PBEsol predicts that tetragonal AlSc4N5 in I4/m (remark: without LO-TO splitting) has an ω_max(Γ) of 593 cm-1. PBE gives orthorhombic ZrTa3Si4 in Pmm2 an atomic volume of 17 Å³ per atom. GW (G₀W₀@PBEsol) gives half-Heusler HfNiSi (uniaxial strain ∥ [001]: +1.5%) a calculated Eg of 1.2 eV. Experimentally, GaAl3O6 (alloy, R-3c) has a band gap of 7.88 eV (film, XPS energy-loss onset). r²SCAN gives GaAl3O6 in R3 a calculated Eg of 5.8 eV.